DFT results

AM05 gives 4H-SiC (#186) (+1.5% (10-10) biaxial strain) a calculated smallest direct gap of 3.152 eV. Measurements on unstrained SiC (3C, F-43m) find a smallest direct gap of 6.0 eV (298 K).

DD-RSH-CAM gives ZrPbO4 (I-4m2) a calculated smallest direct gap of 4.323 eV.

PBEsol predicts that cubic BaZrO3 (Pm-3m) (+1% uniaxial strain along [001]) has a calculated smallest direct gap of 3.319 eV. Experiment gives unstrained BaZrO3 (cubic perovskite, Pm-3m) a smallest direct gap of 5.3 eV (Γ-Γ).

r2SCAN50 predicts that LiCa2AsO (#123) has a calculated smallest direct gap of 3.391 eV.

HSE06 predicts that LaAg2InO4 (#164) has a calculated smallest direct gap of 2.648 eV.

HSE06 gives Ba3V2O8 (#166) (under 8 GPa pressure) a calculated smallest direct gap of 5.670 eV. Experiment gives Ba3V2O8 (R-3m) at ambient pressure a band gap of 3.57 eV (powder, UV-vis diffuse reflectance).

RS-DDH gives CaRhO6Cl (#149) a calculated smallest direct gap of 2.521 eV.

GW (G₀W₀@HSE06) predicts that In2O3 (#148) ([11-20], [1-100] shear strain component = +0.75%) has a calculated smallest direct gap of 3.046 eV. As measured, unstrained In2O3 (cubic, Ia-3) has a band gap of 2.8 eV.

HSE06 predicts that NaLiSrBr4 (#8) (under 1 GPa pressure) has a calculated smallest direct gap of 5.499 eV.

r2SCAN gives Y2CN2O2 (P63/mmc) (+1.5% uniaxial strain along [0001]) a calculated smallest direct gap of 4.423 eV.

sX-LDA gives ZnPb3S3Se (#160) a calculated smallest direct gap of 0.638 eV.

PBEsol gives Na2GeMoN4 (I-4) (+1.6% uniaxial strain along [001]) a calculated smallest direct gap of 1.924 eV.

HSE06+D3 gives 2H-WSe2 (#194) ([1-100], [11-20] shear strain component = +4.5%) a calculated smallest direct gap of 2.029 eV, an energy relative to the unstrained cell of 11.04 meV/atom and a shear stress of 3.874 GPa. Experimentally, unstrained WSe2 (P63/mmc) has a smallest direct gap of 1.69 eV (0 K, reflectance of the A exciton).

HSE06 predicts that CdSnPAs (I212121) (+1% biaxial strain in the (100) plane) has a calculated smallest direct gap of 0.674 eV, an energy relative to the unstrained cell of 1.257 meV/atom and a mean in-plane stress, positive in tension of 0.805 GPa.

HSE06 predicts that LaTeF (P4/nmm) has a calculated smallest direct gap of 1.343 eV.

WC gives Ba2AlVO6 (#225) a calculated smallest direct gap of 1.447 eV.